MnSiO3 [P21/c] by vdW-DF3-opt2 -> G_iso 40.3 GPa, tensile modulus (isotropic) 104 GPa, effective isotropic Poisson ratio 0.294, C11 129 GPa, C12 55.1 GPa, C13 59.2 GPa
gold by optB86b-vdW -> G_iso 21.1 GPa, tensile modulus (isotropic) 60.5 GPa, effective isotropic Poisson ratio 0.436, C11 172 GPa, C12 149 GPa, C13 149 GPa; vs expt.: shear modulus 28 GPa (hard), Young's modulus 80 GPa (fcc, 293 K), Poisson's ratio 0.42 (fcc), C11 186 GPa (fcc, single crystal, 298 K), C12 164 GPa (single crystal, 298 K, adiabatic)
zinc blende mercury selenide [F4̄3m] by PBE+D3 -> G_iso 12.5 GPa, tensile modulus (isotropic) 34.4 GPa, effective isotropic Poisson ratio 0.381, C11 56.7 GPa, C12 44.3 GPa, C13 44.3 GPa; vs expt.: shear modulus 14.8 GPa (isotropic average of measured elastic constants), Poisson's ratio 0.361 (isotropic average of measured elastic constants), C11 69 GPa (0 K, 10 MHz ultrasonic pulse-echo), C12 43.1 GPa (single crystal, 298 K)
tetragonal WSi2 [I4/mmm] by RPBE -> G_iso 185 GPa, tensile modulus (isotropic) 431 GPa, effective isotropic Poisson ratio 0.163, C11 409 GPa, C12 112 GPa, C13 90.1 GPa; vs expt.: shear modulus 204 GPa, Young's modulus 468 GPa, Poisson's ratio 0.15 (single crystal, ultrasonic pulse echo at room temperature), C11 442.8 GPa, C12 121.7 GPa, C13 81 GPa